Calculated properties

wurtzite indium nitride (P6_3mc), -2.25% biaxial strain parallel to (11-20)
functional: PW91
mean atomic volume: 16 Å3/atom
observed: unstrained InN (P63mc): volume 15.39 Å³/atom (diffraction)

Gd-Zn-Tl compound GdZnTl (P6_3/mmc)
functional: MACE-MPA-0 (machine-learned potential)
mean atomic volume: 23 Å3/atom

B-tantalum pentoxide
functional: optB88-vdW
mean atomic volume: 12 Å3/atom
observed: Ta2O5 (Pmmm): volume 12.73 Å³/atom (diffraction)

yttrium scandium niobium oxide YScNb2O8 (P1), -1.5% axial strain in the [010] direction
functional: MACE-MPA-0 (machine-learned potential)
mean atomic volume: 12 Å3/atom

L10 PdZn, -1.6% axial strain in the [001] direction
functional: PBEsol
mean atomic volume: 14 Å3/atom
observed: unstrained PdZn (P4/mmm): volume 14.06 Å³/atom (diffraction)

copper zinc arsenide CuZn4As3 (P-6m2)
functional: MACE-MPA-0 (machine-learned potential)
remark: doubtful: it relaxed to a cell whose proportions differ from the given one's by over 8%
mean atomic volume: 19 Å3/atom

W-Mo compound WMo (Imma), -1.2% axial strain in the [010] direction
functional: PET-MAD-S 1.6 (machine-learned potential)
mean atomic volume: 16 Å3/atom

rubidium manganese telluride Rb2MnTe2 (Ibam), external pressure of 4 GPa
functional: PBEsol
mean atomic volume: 33 Å3/atom
observed: Rb2MnTe2 (Ibam) at ambient pressure: volume 39.08 Å³/atom (diffraction)

TiGeC2 (P6_3mc), +1.6% biaxial strain parallel to (0001)
functional: LDA
mean atomic volume: 12 Å3/atom

lead cadmium chloride Pb2CdCl6 (I4/mmm)
functional: LDA
mean atomic volume: 24 Å3/atom

W2TeO9 (P-3m1)
functional: PET-OMAD-S (machine-learned potential)
mean atomic volume: 14 Å3/atom

gallium indium antimonide GaIn3Sb4 (Amm2), +3.6% axial strain in the [010] direction
functional: SevenNet-l3i5 (machine-learned potential)
mean atomic volume: 35 Å3/atom

scandium indium gallium oxide Sc2InGaO6 (Cm), +0.75% axial strain in the [010] direction
functional: MACE-MPA-0 (machine-learned potential)
mean atomic volume: 13 Å3/atom

Ba3CaMg2B3O9F3 (R3)
functional: PBE+D3
mean atomic volume: 15 Å3/atom

Ni-Pd compound NiPd (Pm-3m)
functional: PBE
mean atomic volume: 13 Å3/atom

hafnium tantalum tin sulfide HfTaSnS6 (P3m1), external pressure of 1 GPa
functional: PBE+D3(BJ)
mean atomic volume: 20 Å3/atom

magnesium zinc oxide MgZn4O5 (R3m)
functional: PBE
mean atomic volume: 12 Å3/atom

Ni-Fe compound NiFe (P-6m2), -0.8% axial strain in the [1-100] direction
functional: SevenNet-l3i5 (machine-learned potential)
mean atomic volume: 11 Å3/atom
observed: unstrained NiFe (P4/mmm): volume 11.49 Å³/atom (diffraction)

WMoSe3Te (P3m1)
functional: rev-vdW-DF2
mean atomic volume: 22 Å3/atom

titanium niobium carbide TiNb5C5 (Cm)
functional: PBE
mean atomic volume: 12 Å3/atom

TiMoSi2 (Pmmm)
functional: PW91
mean atomic volume: 15 Å3/atom

tungsten molybdenum silicide W2MoSi6 (C222), external pressure of 10 GPa
functional: LDA
mean atomic volume: 13 Å3/atom

Pd-Pb compound PdPb2 (I4/mcm), -0.5% biaxial strain parallel to (001)
functional: optB86b-vdW
mean atomic volume: 23 Å3/atom
observed: unstrained PdPb2 (I4/mcm): volume 22.95 Å³/atom (diffraction)

copper indium gold sulfide Cu6InAuS4 (R-3)
functional: PET-OMAD-S (machine-learned potential)
mean atomic volume: 16 Å3/atom